First-principles data

At the DFT (PBE) level, In2BAlN4 in Pm shows a mean electron mass of 0.14 m_e.

According to vdW-DF-cx, Y2AsPO8 in I-4m2 has a volume of 13 Å³/atom.

At the DFT (PBEsol) level, TlBiS2 in R-3m shows a volume of 27 Å³/atom. When it is measured, the volume is 26.59 Å³/atom (295 K, diffraction).

According to PET-OMat-S (machine-learned potential), NaYSi2O6 in P4/mmm (under 4 GPa) has an elastic constant C44 of 192.4 GPa.

At the CHGNet 0.3.0 (machine-learned potential) level, MoN in P63mc (under 8 GPa) shows a lowest optical phonon at the zone centre (negative if imaginary) of 39.97 cm⁻¹.

At the DFT (PBEsol) level, hexagonal CdTe shows a volume of 34 Å³/atom. Experimentally, CdTe (F-43m) has a volume of 34.01 Å³/atom (diffraction).

According to PET-OMAD-S (machine-learned potential), W2SiC in P4/mmm (on the lattice of Ta2SiC) has a shear modulus (Hill average) of 50.21 GPa, a Young's modulus (Hill average) of 138.6 GPa, an elastic constant C11 of 253.7 GPa, an elastic constant C12 of 211.7 GPa, an elastic constant C13 of 111.2 GPa and an elastic constant C33 of 354.4 GPa.

At the SCAN level, zincite (ZnO) shows a computed band gap of 1.2 eV. When it is measured, the band gap is 3.35 eV (hexagonal).